First-principles data

PbSiO3 in Pm-3m by DFT-LDA → volume per atom 9.9 Å³/atom [expt.: PbSiO3 (P2/c): volume = 14.79 Å³/atom (diffraction)]
GaSc5N6 in P2/m by GGA-PBEsol → volume per atom 10.9 Å³/atom
InPd2Pt in P4/mmm by WC → volume per atom 16.0 Å³/atom
Sc3S2 in R-3m, +1.2% uniaxial strain along [0001] by r2SCAN meta-GGA → volume per atom 19.7 Å³/atom